Computed values

We ran DFT (LDA) on ordered InTe0.25Se0.5S0.25 in R3m (-2.25% biaxial strain in the (0001) plane, other dimensions held) (remark: doubtful: the gap is so narrow that the bands may be crossed or inverted) and found that its computed bandgap energy is 0.14 eV.
In experiments on unstrained BN (hexagonal, P63/mmc), the band gap is 5.96 eV (indirect). When w-BN in P63mc (+3% biaxial strain in the (0001) plane) is calculated with GW (G0W0 from PBE), the computed bandgap energy is 6.94 eV.
We ran DFT (PBEsol) on Nb4VC2N3 in Cm (-3% biaxial strain in the (001) plane) and found that its computed bandgap energy is 0.00 eV.
When Pb2HfNbO6 in Pmm2 is calculated with DFT (PBE), the computed bandgap energy is 0.00 eV.
We ran hybrid DFT (HSE06) on In4Ga3P6As in Cm (+3.38% shear strain between [010] and [100]) and found that its computed bandgap energy is 1.49 eV.
When SnSiO4 in F-43m is calculated with GW (G0W0 from PBE), the computed bandgap energy is 6.15 eV.
In experiments on LaZrNO2 (Pnma), the band gap is 2.8 eV. When LaZrNO2 in I212121 is calculated with hybrid DFT (HSE06), the computed bandgap energy is 3.35 eV.
We ran vdW-DF2 on AuHgSn8 in C222 and found that its computed bandgap energy is 0.00 eV.
When ordered YSc0.5In0.5N2 in P2/m is calculated with HSE03, the computed bandgap energy is 1.63 eV.
We ran LDA (VWN) on HgZnS2 in P3m1 (-3% uniaxial strain along [11-20]) and found that its computed bandgap energy is 0.18 eV.
When ordered Na0.5Li0.5Sn2As2 in P2/m is calculated with PBE+D3, the computed bandgap energy is 0.00 eV.
When Mo3VSe8 in Pmm2 (+1.5% shear strain between [001] and [010]) is calculated with PBE+D3(BJ), the computed bandgap energy is 0.00 eV.
When an atomically thin sheet of PtSe2 is calculated with HSE06@PBE, the computed bandgap energy is 1.90 eV.
When AuNiSe2 in Amm2 is calculated with LAK, the computed bandgap energy is 0.00 eV.
In experiments on MoN (phase not stated), the band gap is 0 eV (a metal, no gap). We ran LDA (VWN) on MoN in I4/mmm and found that its computed bandgap energy is 0.00 eV.
We ran GW (G0W0 from PBE) on HfZrS4 in P2/m and found that its computed bandgap energy is 1.55 eV.
When a sheet of SnGeF8 is calculated with DFT (PBE) (remark: doubtful), the computed bandgap energy is 4.04 eV.
When an atomically thin sheet of MoS3 is calculated with GLLB-SC, the computed bandgap energy is 0.82 eV.
When Ga5AlP6 in C222 (+2.4% biaxial strain in the (001) plane) is calculated with GLLB-SC, the computed bandgap energy is 2.11 eV.
When AlBN2 in P-6m2 (at 0.5 GPa) is calculated with hybrid DFT (HSE06), the computed bandgap energy is 3.57 eV.
Experiment gives unstrained VO2 (monoclinic) a band gap of 0.7 eV (semiconducting phase below 68 C). We ran revTPSS on VO2 in Pmc21 (+1.5% biaxial strain in the (001) plane) (remark: not the ground state) and found that its computed bandgap energy is 0.30 eV.
When SrO2 in I4/mmm (on the lattice of SrN2) is calculated with DFT (r2SCAN), the computed bandgap energy is 3.04 eV.
We ran PBE+D3(BJ) on InGaAlAs3 in Imm2 (-1.5% uniaxial strain along [010]) and found that its computed bandgap energy is 0.23 eV.
When ordered Ga0.75Al0.25P in Amm2 (at 3 GPa) is calculated with GW (G0W0 from PBEsol), the computed bandgap energy is 2.06 eV.
We ran HSE06@PBE on ordered Cd0.5Zn0.5Ga2O4 in C2/m (+1% biaxial strain in the (001) plane, other dimensions held) and found that its computed bandgap energy is 2.22 eV.
In experiments on unstrained PbSe (cubic, Fm-3m), the band gap is 0.27 eV (300 K). When B1 PbSe (+2% biaxial strain in the (001) plane, other dimensions held) is calculated with GW (G0W0 from LDA), the computed bandgap energy is 0.60 eV.
When Ge6SeTe5 in Cm is calculated with HSE06@PBE, the computed bandgap energy is 0.75 eV.
In experiments on W0.5Mo0.5S2 (alloy, P63/mmc) at ambient pressure, the band gap is 1.4 eV (photoluminescence at ambient conditions). When ordered W0.5Mo0.5S2 in P-6m2 (at 1.5 GPa) is calculated with DFT (PBEsol), the computed bandgap energy is 0.67 eV.
We ran DFT (PBE) on SnGe2 in P-6m2 (+1% biaxial strain in the (0001) plane) and found that its computed bandgap energy is 0.00 eV.
We ran DFT (PBE) on Ca2MgZn3O6 in R3 (-3% biaxial strain in the (0001) plane) and found that its computed bandgap energy is 1.79 eV.
We ran PW91 on ordered GaAs0.8Sb0.2 in Cm (remark: doubtful: the gap is so narrow that the bands may be crossed or inverted) and found that its computed bandgap energy is 0.11 eV.
We ran vdW-DF-cx on tetragonal Ruddlesden-Popper Sr3Hf2O7 (at 10 GPa) and found that its computed bandgap energy is 3.78 eV.